DFT results

Formula & Space group & Case & Theory & Remark & Result & measured \\
\hline
Rh2NiSn & Fm-3m & - & r2SCAN meta-GGA & - & atomic volume 14.5 A^3/atom & volume = 14.44 Å³/atom (diffraction) \\
hexagonal Ni6Si2B & #189 & - & DFT (PBE) & - & G-modulus 77 GPa; tensile modulus 206 GPa & - \\
CsCuUSe3 & Cmcm & - & r²SCAN+rVV10 & the magnetic order is undecided & net spin moment 0.33 μB per atom & - \\
rhombohedral VCO3 & #167 & transition: Curie & r²SCAN+U fit to orders, mean field & - & mean-field estimate of the Curie point from J_ij fitted to spin-configuration energies 15 K & - \\
orthorhombic MgAgAl & #63 & - & r2SCAN meta-GGA & - & theoretical electronic band gap 0.00 eV & - \\
BiCd2O2(AsO4) & Cmc21 & - & r2SCAN meta-GGA & - & E_form -1.41 eV per atom & - \\
La2MnVO6 & R-3 & - & r²SCAN+rVV10 & - & atomic volume 12.1 A^3/atom & - \\
CoRuP & P4/nmm & - & r2SCAN meta-GGA & - & net spin moment 0.00 μB per atom & - \\
tetragonal Fe2CoNi & #139 & - & DFT (PBE) & - & E_form -0.01 eV per atom & - \\
rhombohedral PdSnF6 & #148 & - & DFT (PBE) & - & highest magnetic moment on any atom 1.38 Bohr magnetons; saturation magnetic polarisation J_s 0.00 T; min(E_non-FM) − E_FM -14 meV per magnetic atom & - \\
cubic silver metaniobate & - & - & r²SCANh & - & net spin moment 0.00 μB per atom & - \\
monoclinic LiBeBO3 & #4 & - & r2SCAN meta-GGA & - & net spin moment 0.00 μB per atom & - \\
orthorhombic RbKMnFe4O9 & #63 & - & r²SCAN+U & - & calculated density 4.29 g cm⁻³; decomposition energy ΔE_d (compound minus competing phases) 15 meV per atom & - \\
KUOF5 & I4mm & - & r²SCAN+rVV10 & - & theoretical electronic band gap 2.86 eV & - \\
hexagonal lithium iron arsenide (LiFeAs) & #186 & - & r2SCAN meta-GGA & - & theoretical electronic band gap 0.00 eV & - \\
LiZrFe4Co6 & P4/mmm & - & DFT (PBE) & - & atomic volume 12.3 A^3/atom & - \\
trigonal Li2Ni7 & #162 & double counting: fixed, kelvin: 600 & PBEsol+DMFT at 600 K with a fixed double counting & - & magnetic-ion PDOS normalized to the total DOS at the poorer DMFT gap edge (0 when the gap is absent or determined by a wide band) 0.0 % & - \\
tetragonal KInTe2 & #122 & - & DFT (PBE) & - & atomic volume 42.7 A^3/atom & KInTe2 (I4/mcm): volume = 33.53 Å³/atom (diffraction) \\
rhombohedral TmAuAl4Ge2 & #166 & - & r2SCAN meta-GGA & - & E_form -0.49 eV per atom & - \\
Ca2Pd3Zn14 & R-3m & - & r2SCAN meta-GGA & - & calculated density 7.17 g cm⁻³; decomposition energy ΔE_d (compound minus competing phases) -6 meV per atom; cohesive energy of the solid 2.33 eV per atom; density of states at the Fermi level 0.34 per eV per atom & - \\
trigonal Co2OF3 & #164 & - & r²SCAN+rVV10 & - & E_form -1.92 eV per atom & - \\
orthorhombic BaCuF4 & #36 & - & DFT (PBE) & - & net spin moment 0.00 μB per atom & - \\
monoclinic Na4Fe7O12 & #5 & - & r2SCAN meta-GGA & - & E_form -1.66 eV per atom & - \\
orthorhombic Cs3Cu3Se4 & #71 & no spin & r2SCAN meta-GGA & - & calculated density 4.85 g cm⁻³; cohesive energy of the solid 3.12 eV per atom; density of states at the Fermi level 0.47 per eV per atom & - \\